DFT results

Crystal, Symmetry, Case, expt., Method, Result
GeSn₂Se₆, "C2/m, monoclinic", -, -, HSE06+D3(BJ), calculated smallest direct gap 1.008 eV
lithium oxide, "P4₂/mnm, tetragonal", biaxially strained by +2% in the (001) plane, -, PBEsol, calculated smallest direct gap 3.215 eV
BaHfSiO₅, "C2/c, monoclinic", -, -, DD-RSH-CAM, calculated smallest direct gap 8.078 eV
indium nitride, "F4̄3m, cubic", biaxially strained by -4.5% in the (110) plane, "unstrained InN (zincblende, F-43m): band gap = 0.61 eV (direct)", HSE06, "calculated smallest direct gap 0.510 eV; energy relative to the unstrained cell 54.16 meV/atom; mean in-plane stress, positive in tension -12.15 GPa"
YSi₂NbO₈, "I4̄m2, tetragonal", -, -, HSE06, calculated smallest direct gap 4.342 eV
m-zirconia, -, under 10 GPa, "ZrO2 (monoclinic, P21/c) at ambient pressure: smallest direct gap = 5.3 eV (electron energy loss spectroscopy)", HSE03, calculated smallest direct gap 5.541 eV
BaGeAs₂O₈, "C2/m, monoclinic", -, -, HSE06, calculated smallest direct gap 5.241 eV
PoGa₂S₄, "I4/m, tetragonal", biaxially strained by +3.6% in the (001) plane, -, PBEsol, calculated smallest direct gap 1.896 eV